Calculated properties

AlB₂N₃ in Cm, No. 8, at 1.5 GPa | r2SCAN+rVV10 | lattice parameter a 12.76 Å | cell parameter along the b axis 2.624 Å | cell length c 7.362 Å | calculated density 2.800 g/cm3 | average nearest-neighbor distance ⟨dNN⟩ 1.503 Å | shortest bond length from Al to its first coordination sphere 1.757 Å
ZrTaV₂O₆ (zirconium tantalum vanadium oxide) in R3, No. 146 | WC (remark: doubtful: it includes the strain energy of another functional's geometry) | E_form -2.60 eV per atom
SrAu₃Ni₂ intermetallic in P6/mmm, No. 191 | r2SCAN | E_form -0.28 eV per atom
C₄H₅N₃O₂ in P1, No. 1, at 8 GPa | r2SCAN+D3(BJ)-ATM | mean atomic volume 7.3 Å³ per atom; vs observed: C4H5N3O2 (P1) at ambient pressure: volume = 9.69 Å³/atom (105 K, diffraction)